- TiFeCoSi in P4<sub>2</sub>22: OFR2 magnetic moment per atom 0.24 Bohr magnetons per atom; vs expt.: TiFeCoSi (F-43m): saturation moment per atom = 0.3108 μB (magnetometry)
- BaCaSnBiO<sub>6</sub> in F-43m, under an applied pressure of 9 GPa: r²SCAN atomic volume 14.2 Å^3/atom
- Nb2PtCo3 in R-3m, +2% uniaxial strain along [1-100]: r²SCAN calculated E<sub>gap</sub> 0.00 eV
- Fe4Ni3Mn in Pmmm: PBEsol+DMFT maximum long-time d-shell magnetic moment in the paramagnetic phase 1.933 μ_B, max. instantaneous d moment 2.567 μ_B
- PdCo<sub>3</sub>SiGe<sub>3</sub> in Cm, (100)-plane biaxial strain: -2.4%: r²SCAN+rVV10 DOS within ~0.2 eV of E<sub>F</sub> 0.456 states/eV per atom, strain energy E<sub>s</sub> 10.65 meV per atom, average in-plane stress (σ<sub>xx</sub> + σ<sub>yy</sub>)/2 (tensile > 0) -5.631 GPa
- alpha-niobium dioxide in I4<sub>1</sub>/a, applied [001]–[110] shear of +1.2%: PBEsol calculated E<sub>g</sub> (direct) 0.532 eV
- Hf5MoC4N2 in C2/m: BEEF-vdW heat of formation -1.11 eV atom⁻¹
- Eu<sub>2</sub>Zn<sub>7</sub>Al in P-4m2: HSE06 atomic volume 20.5 Å^3/atom
- Cs<sub>2</sub>H<sub>2</sub>Te in C2/c, (010)-plane biaxial strain: -1%: LDA (remark: doubtful) directionally averaged hole effective mass (harmonic mean) 1.881 m0
- MoRu<sub>4</sub>Al<sub>3</sub> in P4/mmm: PET-OMAD-S (machine-learned potential) (remark: without LO-TO splitting) highest phonon wavenumber at q = 0 (without LO–TO splitting) 371 cm-1
- ordered Cd<sub>0.4</sub>Zn<sub>0.6</sub>Se in I-4m2, (001)-plane biaxial strain: +2.4%: RS-DDH calculated E<sub>g</sub> (direct) 1.800 eV
- RuCoPbO<sub>6</sub> in P312, [0001] axis strained uniaxially by -1.5%: PBEsol DOS within ~0.2 eV of E<sub>F</sub> 0.426 states/eV per atom, degree of spin polarisation around E<sub>F</sub> 38.04 %, largest on-site spin moment 0.625 μ_B, strain energy E<sub>s</sub> 0.782 meV per atom, uniaxial stress σ (positive in tension) -0.991 GPa
- RbPuCO<sub>5</sub> in P6<sub>3</sub>/mmc: HISS largest on-site spin moment 2.447 μ_B
- GeBi<sub>6</sub>Te<sub>10</sub> in R-3m: PET-MAD-S 1.6+D3(BJ) (machine-learned potential) bulk elastic modulus 30 GPa
- Ta<sub>3</sub>Nb<sub>4</sub>Fe in P4/mmm, collinear AFM, moments changing sign from one (110) plane to the next: OFR2 magnetic moment per atom 0.00 Bohr magnetons per atom
- LaPt<sub>2</sub>Ga<sub>2</sub> in P4/nmm: PBEsol (remark: without LO-TO splitting) highest phonon wavenumber at q = 0 (without LO–TO splitting) 231 cm-1
- MgSc<sub>2</sub>CSn in P4/mmm: BLYP heat of formation -0.65 eV atom⁻¹
- Li<sub>2</sub>Pb<sub>2</sub>Se<sub>3</sub> in C2/m: PBEsol ρ<sub>calc</sub> 6.382 g/cm³, average nearest-neighbor distance 2.606 Å, unit-cell edge length b 4.321 Å, lattice constant c 6.850 Å, lattice parameter β (conventional cell) 117.3 deg, ⟨d⟩ from the Pb site to its 5 NNs 3.013 Å
- TaZnAl<sub>2</sub> in I-4m2: PBEsol atomic volume 15.3 Å^3/atom
- ScZr5 in Cm, at 0.5 GPa: HSE06 calculated E<sub>gap</sub> 0.00 eV
- Y4Co2InGa3 in Cm, +1.5% uniaxial strain along [010]: r²SCAN atomic volume 21.1 Å^3/atom
- Ba<sub>2</sub>Mg<sub>4</sub>CoPt in Amm2, Amm2 ordered phase, 44% dissimilar pairs: r²SCAN heat of formation -0.23 eV atom⁻¹
- Hf2Cu2PbSiAs2 in P-4m2, on the lattice of Hf2Cu2GeSiAs2: r²SCAN bulk elastic modulus 168 GPa
- B<sub>6</sub>As<sub>5</sub>Sb in Cm, (001)-plane biaxial strain: -1%: PBEsol atomic volume 14.1 Å^3/atom